DFT results

r2SCAN gives O8 Sc1 Se2 Tl1 [P-3m1] a V/N of 17 Å^3/atom. optB88-vdW predicts that Cs2K2ZnBi2 [R-3m] has a V/N of 48 Å^3/atom. PBEsol predicts that Ba1 Be2 F8 Na2 [R-3m] has a V/N of 12 Å^3/atom. r2SCAN predicts that lacunar spinel V4GaS8 [F-43m] has a V/N of 17 Å^3/atom. Measurements on it find a volume of 17.34 Å³/atom (diffraction). r2SCAN gives defect chalcopyrite CdAl2Se4 a V/N of 26 Å^3/atom. Experiment gives CdAl2Se4 (I-4) a volume of 25.20 Å³/atom (diffraction). CHGNet 0.3.0 (machine-learned potential) predicts that Ag1 C1 O3 [R-3c] (under biaxial strain of +1% in the (0001) plane) has a V/N of 12 Å^3/atom. MS2 predicts that Fe1 K1 O6 Ta2 [Fm-3m] (remark: not the ground state) has a V/N of 12 Å^3/atom. PBEsol predicts that Ba2 Fe1 Pt1 Zn6 [Fm-3m] (under 8 GPa) has a V/N of 20 Å^3/atom. MACE-MPA-0 (machine-learned potential) predicts that Co6 Nb4 Ta3 [R-3m] (under biaxial strain of +1.5% in the (0001) plane) has a V/N of 15 Å^3/atom. rev-vdW-DF2 gives F2 O2 Pd1 [P-1] (under 1 GPa) a V/N of 12 Å^3/atom. PET-OMAD-S (machine-learned potential) gives Mg5 Zn1 [Amm2] (under biaxial strain of +3% in the (100) plane) a V/N of 21 Å^3/atom. PBEsol predicts that GaAl3AsSb3 [P3m1] (+1% biaxial strain in the (10-10) plane) has a V/N of 28 Å^3/atom. SCAN+rVV10 predicts that Ag1 O8 P3 [C2/m] has a V/N of 11 Å^3/atom. r2SCAN+D3(BJ) predicts that Bi5 S4 Sb1 Te5 [P3m1] (under biaxial strain of -1% in the (0001) plane) has a V/N of 30 Å^3/atom. rVV10 gives C23H11F5O2S2 [P-1] (under 1.5 GPa) a V/N of 10 Å^3/atom. In experiments on C23H11F5O2S2 (P-1) at ambient pressure, the volume is 11.21 Å³/atom (293 K, diffraction). PBEsol predicts that LuInSn2 [P4/nmm] has a V/N of 24 Å^3/atom. r2SCAN predicts that Ag1 F6 Ru1 [R-3] (uniaxial [0001] strain of -1.2%) has a V/N of 14 Å^3/atom. r2SCAN gives ordered In0.6Al0.4P0.6Sb0.4 [Imm2] (uniaxial [100] strain of +0.5%) a V/N of 27 Å^3/atom. AM05 predicts that Ge3 Pt2 [P63/mmc] has a V/N of 18 Å^3/atom. rev-vdW-DF2 gives Se [P-1] (under 1 GPa) a V/N of 28 Å^3/atom. Measurements on Se (P21/c) at ambient pressure find a volume of 30.13 Å³/atom (diffraction). r2SCAN+rVV10 gives ordered SnS0.5Se0.5 [Pmc21] a V/N of 26 Å^3/atom. r2SCAN gives Ca2 Sb2 Zn1 [C2/m] (under biaxial strain of +2% in the (010) plane) a V/N of 28 Å^3/atom. MACE-MPA-0 (machine-learned potential) gives Co1 Ta1 [Pm-3m] (remark: not the ground state) a V/N of 14 Å^3/atom. rVV10 gives CBr4N2S3 [Pna21] (at 1 GPa) a V/N of 22 Å^3/atom. rev-vdW-DF2 predicts that 2H-NbS2 (uniaxial [11-20] strain of -2%) has a V/N of 19 Å^3/atom. HSE06+D3 predicts that C9H8BrNO2 [P-1] (under 4 GPa) has a V/N of 9 Å^3/atom. As measured, C9H8BrNO2 (P-1) at ambient pressure has a volume of 11.08 Å³/atom (296 K, diffraction). r2SCAN+D3(BJ) predicts that Bi1 P2 Sb1 Te6 [Cm] (under biaxial strain of -3% in the (100) plane) has a V/N of 30 Å^3/atom. r2SCAN predicts that Al2 Fe9 Zn1 [P-3m1] has a V/N of 12 Å^3/atom. HSE06 predicts that Ca1 Ir1 Pb2 [Cmcm] (under biaxial strain of +2% in the (001) plane) has a V/N of 24 Å^3/atom. HSEsol gives Cr4 Ta1 W4 [I4/mmm] a V/N of 14 Å^3/atom. r2SCAN predicts that Pd5 Sr1 [F-43m] has a V/N of 18 Å^3/atom. In experiments on Pd5 Sr1 (P6/mmm), the volume is 18.37 Å³/atom (diffraction). HSEsol predicts that CsRb2TcO4 [I-4] has a V/N of 22 Å^3/atom.